How well do first-principles methods describe Ho4GaSbS9 (Aea2)?

Volume
- calculated, r2SCAN: 21.71 Å³/atom
- calculated, HSE06: 21.66 Å³/atom
- experiment: 21.48 Å³/atom (293 K, diffraction)

Density
- calculated, HSE06: 5.83 g/cm³
- experiment: 5.874 g/cm³ (orthorhombic, calculated from X-ray cell)